Calculated properties

Y-Sc-Au-Ga compound YScAu2Ga2 [P-3m1, #164], at the lattice parameters of YScCu2Ga2 by HSE06 => electronic DOS in a window of about ±0.2 eV centered on the Fermi energy 0.261 states/eV per atom
TiS2 (titanium sulfide) [R-3m, #166], at the lattice parameters of HfS2 by HSE06+D3(BJ) => calculated energy gap 1.12 eV [observed: unstrained TiS2 (1T, P-3m1): band gap 0.17 eV]
Ta5Cu [Cmmm] by PBEsol => lowest q = 0 optical phonon frequency ν_opt (minus sign if imaginary) 85.68 1/cm
Zr2TaNbO8F2 [P2, #3], ε_biax = +0.75% in the (001) plane by r2SCAN => volume per atom 13.4 Å³/atom
Ir-Co-Ru compound Ir8CoRu [P4/m, #83] by r2SCAN => volume per atom 13.8 Å³/atom
GaAl2N3 (gallium aluminum nitride) [I-4m2, #119], ε_biax = -1% in the (001) plane by MS2 => calculated lowest direct band-gap energy E_dir 3.515 eV [observed: GaAl2N3 (alloy, P63mc): band gap 4.87 eV (film, optical transmittance and reflectance)]
zinc-blende BeS [F-43m], +2% biaxial strain in the (110) plane by QSGW => calculated lowest direct band-gap energy E_dir 7.375 eV
InGa2P2As [I-4m2, #119] by LDA => hole eff. mass (directional harmonic avg.) 0.129 m_e
Na2WO2F4 [C2/m, #12] by PET-OMat-S (machine-learned potential) (remark: without LO-TO splitting) => maximum zone-center phonon frequency (no LO-TO splitting) 863 1/cm
SrCa3Te2S2 [Cmmm, #65] by r²SCANh+SOC => calculated energy gap 2.62 eV
BaTiF6 (barium titanium fluoride) [Fm-3m, #225] by r2SCAN => ΔEf -3.90 eV atom⁻¹
La2YF3Br6 [C2/m, #12] by DD-r²SCANH => calculated energy gap 6.29 eV